First-principles data

crystal & symmetry & system & method & remark & V/N [A^3/atom] & experimental value \\
\hline
strontium titanium zirconium oxide SrTi$_{2}$ZrO$_{6}$ & P4/mmm & - & DFT (PBEsol) & - & 11.4 & - \\
Sr3In2O6 & I4/mmm & - & hybrid DFT (HSE06) & - & 15.8 & - \\
indium yttrium aluminum nitride InY$_{2}$Al$_{4}$N$_{7}$ & R3m & - & DFT (PBEsol) & - & 13.1 & - \\
Sc$_{4}$IrCu$_{3}$ intermetallic & P4/mmm & - & hybrid DFT (HSE06) & - & 17.1 & - \\
DyOF & R-3m & - & HISS & - & 13.2 & - \\
monoclinic Ca$_{2}$LaO$_{6}$Ru & C2/m, #12 & - & DFT (PBEsol) & - & 13.7 & - \\
okayamalite (Ca$_{2}$B$_{2}$SiO$_{7}$) & - & -1% strain applied along the [100] axis & PET-OMAD-S (machine-learned potential) & - & 10.0 & unstrained Ca2B2SiO7 (P-421m): volume = 10.19 Å³/atom (diffraction) \\
Pb$_{4}$MnSe$_{2}$Te$_{3}$ & I4mm & (001) biaxial strain, ε = -2.4% & r2SCAN+rVV10 & not the ground state & 29.1 & - \\
C$_{7}$H$_{4}$Br$_{2}$O & P2$_{1}$ & - & HSE06+D3 & - & 13.8 & - \\
SrCaMgIn$_{7}$ intermetallic & P$\bar{4}$m2 & - & DFT (PBEsol) & - & 27.1 & - \\
calcium magnesium zinc selenide CaMgZn$_{2}$Se$_{4}$ & P1 & - & DFT (r2SCAN) & - & 26.8 & - \\
TiCo intermetallic & Pnma & - & BEEF-vdW & - & 13.4 & - \\
CoPd2PtTe6 & R-3 & - & SOGGA & - & 21.9 & - \\
CuPt intermetallic & Pmma & - & TM & - & 13.3 & - \\
cubic GeTe & Fm-3m & at 2 GPa & HSEsol & doubtful: the result may have an error that comes from the set-up or the analysis & 25.3 & GeTe (Fm-3m) at ambient pressure: volume = 26.81 Å³/atom (diffraction) \\
ordered Ga$_{0.5}$Al$_{0.5}$P$_{0.25}$As$_{0.75}$ & P3m1 & +1% strain applied along the [0001] axis & hybrid DFT (HSE06) & - & 22.4 & - \\
gold silicide AuSi$_{2}$ & Pbca & - & SG4 & - & 16.9 & - \\
LaNi & Cmcm & +2% biaxial strain in the (001) plane & DFT (PBEsol) & - & 22.0 & - \\
Hf$_{3}$Ta$_{2}$Co$_{2}$ intermetallic & C2/m & - & MACE-MPA-0 (machine-learned potential) & - & 17.4 & - \\
ordered La$_{2}$Ni$_{3}$AuSi$_{0.5}$Ge$_{3.5}$ & I$\bar{4}$2m & - & SevenNet-0 (machine-learned potential) & - & 18.1 & - \\
Nb3V5Ni & Imm2 & - & DFT (r2SCAN) & - & 14.6 & - \\
Cu2Co2Al7 & C2/m & - & MACE-MPA-0 (machine-learned potential) & - & 13.5 & - \\
U2CoC2 & I4/mmm & - & DFT (LDA) & - & 13.1 & - \\
Ir$_{2}$Pt$_{3}$Cu$_{2}$ intermetallic & R3m & - & DFT (PBEsol) & - & 13.8 & - \\
ordered Mg$_{4}$Ag$_{3}$Al$_{0.5}$Ga$_{0.5}$ & I4/mmm & - & PET-OMAD-S (machine-learned potential) & - & 17.9 & - \\
Nb$_{7}$Sn intermetallic & I4/mmm & - & MACE-MPA-0 (machine-learned potential) & - & 18.5 & - \\
Co$_{6}$LiZnGa$_{4}$ intermetallic & I4/mmm & - & SevenNet-l3i5 (machine-learned potential) & - & 11.8 & - \\
FeGaAl & I4mm & at 8 GPa & WC & - & 12.2 & - \\
Zn$_{2}$Ga$_{2}$S$_{2}$Se$_{3}$ & P$\bar{3}$m1 & - & SCAN+rVV10 & - & 21.0 & - \\
Ba4AsCl5 & Immm & - & DFT (PBEsol) & - & 35.0 & - \\
Li2HgSiSe4 & C2 & - & DFT (PBEsol) & - & 23.9 & - \\
Co$_{3}$AgAl$_{4}$ intermetallic & P4/mmm & P = 6 GPa & DFT (r2SCAN) & - & 12.1 & - \\